Compound, Symmetry, Case, Functional, Remark, Bulk modulus K [GPa], observed
Nb₃CN₂, "R32, No. 155", -, MACE-MPA-0 (machine-learned potential), -, 340, -
Sn (tin), "P6₃/mmc, No. 194", -, PBEsol, -, 42, "Sn (β, I41/amd): bulk modulus = 58 GPa"
RbH₂PO₃Te, "Cm, No. 8", -, MACE-MPA-0 (machine-learned potential), -, 18, -
FeMnSr₂O₆, "P4/mmm, No. 123", -, PET-OMat-S (machine-learned potential), -, 124, -
wurtzite gallium(III) arsenide, "P6₃mc, No. 186", fixed AlAs cell, MACE-MPA-0 (machine-learned potential), -, 70, "unstrained GaAs (zincblende, F-43m): bulk modulus = 75.4 GPa"
Ga₃P₂As, "Imm2, No. 44", -, PET-MAD-S 1.6 (machine-learned potential), -, 72, -
alpha-cesium lead tribromide, -, -, PBEsol, -, 22, "CsPbBr3 (orthorhombic perovskite, Pnma): bulk modulus = 17.5 GPa (300 K, high-pressure synchrotron powder XRD)"
ordered Mg₀.₅Cd₀.₂₅Zn₀.₂₅S, "I-42m, No. 121", -, PET-MAD-S 1.6 (machine-learned potential), -, 63, -
Ga₄N₃P, "P-43m, No. 215", -, r2SCAN, -, 153, -
AlGaInAs₃, "P3m1, No. 156", -, PET-MAD-S 1.6+D3(BJ) (machine-learned potential), -, 64, -
ordered In₀.₂₅Ga₀.₇₅P, "P-4m2, No. 115", -, GFN1-xTB (tight binding), -, 72, -
ordered Mg₀.₅Cd₀.₅Se, "P3m1, No. 156", fixed MgZnSe₂ cell, vdW-DF2, -, 61, -
CrNb₂N₃, "P-6m2, No. 187", -, PET-OMat-S (machine-learned potential), -, 272, -
TaZrTi₂Si₄, "Pm, No. 6", -, PET-OMat-S (machine-learned potential), -, 155, -
SnSi7, I-42m, -, GFN1-xTB (tight binding), -, 86, -
Mo, Im-3m, -, WC, -, 276, "bulk modulus = 261.2 GPa (bcc, polycrystal, 293 K)"
HfAl₂BaO₆, "P4/mmm, No. 123", -, PBE, -, 185, -
Nb₅TaN₆, "Imm2, No. 44", -, SevenNet-0 (machine-learned potential), -, 322, -
WCo2, Fd-3m, -, PBEsol, -, 317, -
TiSiC2, P63mc, -, PET-OMat-S+D3(BJ) (machine-learned potential), -, 182, -
Mg3SeTe2, C2/m, -, PET-MAD-S 1.6 (machine-learned potential), -, 50, -
NbZrCSi, "R3m, No. 160", -, MACE-MPA-0 (machine-learned potential), -, 148, -
AlYN₂, "P3m1, No. 156", -, PBEsol, -, 138, -
zinc-blende gallium(III) nitride, "F-43m, No. 216", -, PBEsol, -, 188, "GaN (wurtzite, P63mc): bulk modulus = 195 GPa"
SrZrPd4Si4, P4mm, -, MACE-MPA-0 (machine-learned potential), -, 116, -
NbHf₄CrN₆, "P-3m1, No. 164", -, PET-OMat-S (machine-learned potential), -, 253, -
HfNbB4, P6/mmm, -, PET-OMAD-S (machine-learned potential), -, 241, -
ordered Hf₀.₂₅Zr₀.₇₅S₀.₂₅Se₁.₇₅, "P3m1, No. 156", -, PET-OMat-S+D3(BJ) (machine-learned potential), -, 41, -
InS (indium monosulfide), "Fm-3m, No. 225", -, PET-OMat-S (machine-learned potential), -, 53, -
FeSi-type RuGe, -, -, PBE, -, 171, -
CoMo₃, "Cmmm, No. 65", -, EAM (force field), doubtful: it relaxed to a cell whose proportions differ from the given one's by over 8%, 203, -
LiBiO₃ (lithium bismuthate), "R3c, No. 161", -, PBEsol, -, 97, -